AlAsO$_{4}$ (space group I-4, No. 82) by GGA-PBE => cell volume per atom 17.1 Å³ per atom [measured: AlAsO4 (P3121): volume 13.68 Å³/atom (diffraction)]
MgZnO2 (space group P3m1), -0.75% uniaxial strain along [0001] by GGA-PBEsol => lattice parameter a 3.273 Å, lattice parameter c 20.39 Å, crystallographic density D$_{x}$ 4.271 g/cm3, mean distance to the closest neighbouring atom 1.972 Å, minimum distance from Mg to its nearest neighbors 1.962 Å, largest Mg–ligand distance in the first coordination shell 1.988 Å
Al$_{2}$SeS (space group P-6m2, No. 187) by HSE06@PBE => calculated band gap E$_{g}$ 2.02 eV
MoSiC$_{2}$ (space group P-4m2, No. 115) by MACE-MPA-0 (machine-learned potential) => ΔH$_{f}$ 0.23 eV/atom
CsCoCrF$_{7}$ (space group Cmcm, No. 63) by PBE+U => ΔH$_{f}$ -2.63 eV/atom
Sr2TiSnO6 (space group I4/m), +3% uniaxial strain along [001] by GGA-PBE => cell volume per atom 13.1 Å³ per atom
ZnSiN$_{2}$ (space group R3m, No. 160) by GGA-PBEsol => calculated band gap E$_{g}$ 0.61 eV
Ni$_{8}$GeSi$_{7}$ (space group Pm, No. 6), (100) in-plane biaxial strain of +2%, no out-of-plane cell relaxation by GFN1-xTB (tight binding) (remark: doubtful: it relaxed to a cell whose proportions differ from the given one's by over 8%) => energy relative to the unstrained structure 7.226 meV per atom, mean in-plane stress (negative in compression) 3.738 GPa
CdMnTe$_{2}$ (space group P4/mmm, No. 123), in the CdZnTe$_{2}$ lattice by GGA-PBEsol => density of states N(E) averaged over approximately E$_{F}$ ± 0.2 eV 0.339 states/eV per atom, mean Fermi velocity ⟨v$_{F}$⟩ 6.056 10⁵ m/s, spin polarisation in the vicinity of the Fermi level 15.01 %, maximum atom-resolved spin moment 4.086 μB
PtCo3GeSi3 (space group Pm), +1.2% biaxial strain in the (001) plane by GGA-PBEsol => calculated band gap E$_{g}$ 0.00 eV
CdI2, sheet by PBE+D3(BJ) => CBM depth below vacuum 3.69 eV
TaNb3Co8 (space group P3m1), no spin by DFT-LDA => density of states N(E) averaged over approximately E$_{F}$ ± 0.4 eV 1.457 states/eV per atom
MgCd$_{2}$STe$_{2}$ (space group Imm2, No. 44), +3% equibiaxial strain in (100) by GGA-PBE => lattice parameter a 4.383 Å, b lattice parameter 4.649 Å, lattice parameter c 19.28 Å, crystallographic density D$_{x}$ 4.535 g/cm3, mean distance to the closest neighbouring atom 2.719 Å, minimum distance from Mg to its nearest neighbors 2.534 Å
HfZr$_{3}$O$_{8}$ (space group C2/m, No. 12) by DFT-LDA => cell volume per atom 10.4 Å³ per atom
In$_{4}$AsPN$_{2}$ (space group P-42m, No. 111) by PET-OMAD-S (machine-learned potential) => Hill shear modulus 36.94 GPa, modulus of elasticity (Hill average) 96.63 GPa, C$_{11}$ 121.7 GPa, C$_{12}$ 70.42 GPa, C$_{13}$ 63.07 GPa, C$_{33}$ 118.5 GPa
Fe3CoPt4Ag4 (space group Pmm2) by GGA-PBE => cell volume per atom 15.2 Å³ per atom
BaLaGaO4 (space group I4mm) by GGA-PBE => incompressibility 113 GPa
Zr2In3Al3 (space group P-4m2) by PET-OMAD-S (machine-learned potential) => min. optical phonon freq. at Γ (imag. as negative) 91.01 cm^-1
GeHf$_{2}$N$_{4}$ (space group Pm, No. 6) by GGA-PBEsol (remark: without LO-TO splitting) => highest phonon wavenumber at q = 0 (without LO–TO splitting) 873 cm^-1
MgCdHgSe$_{3}$ (space group P3m1, No. 156), +0.8% equibiaxial strain in (11-20) by mBJ => hole effective mass m$_{h}$* harmonically averaged over directions 0.356 mₑ
Cd$_{2}$STe (space group R3m, No. 160), P = 0.5 GPa by GGA-PBEsol => volumetric strain -0.987 %
AlW2Mo3 (space group Pm), +2% biaxial strain in the (100) plane, other dimensions held by PET-MAD-S 1.6 (machine-learned potential) => energy relative to the unstrained structure 19.63 meV per atom, mean in-plane stress (negative in compression) 9.763 GPa
RuAl (space group Pm-3m), on the lattice of NiAl by DFT-LDA => incompressibility 389 GPa [measured: unstrained RuAl (Pm-3m): bulk modulus 208 GPa (polycrystal, experimental column of Table 8)]
In$_{4}$Al$_{2}$P$_{5}$As (space group Pmm2, No. 25) by GGA-PBEsol => min. optical phonon freq. at Γ (imag. as negative) 46.65 cm^-1